DFT results

* BaYPt2P2 [#164], (11-20) surface, film thickness 10.3 Å: DFT (PBEsol) surface formation energy 1.24 J/m²
* SnSe2 [R-3m], sheet, 2 layers: HSE06+D3 cleaving energy 0.21 J/m²
* Cu2GeS3 [Fdd2], (010) surface, 16.7 Å film: hybrid DFT (HSE06) computed bandgap energy 1.45 eV; vs lab value: bulk Cu2GeS3 (Cc): band gap = 1.59 eV (exciton photoluminescence)
* Ti2ZnN [#194], Ir(Zn) center, 1/8 substitution: DFT (r2SCAN) DOS within ~0.4 eV of EF 0.533 states/eV per atom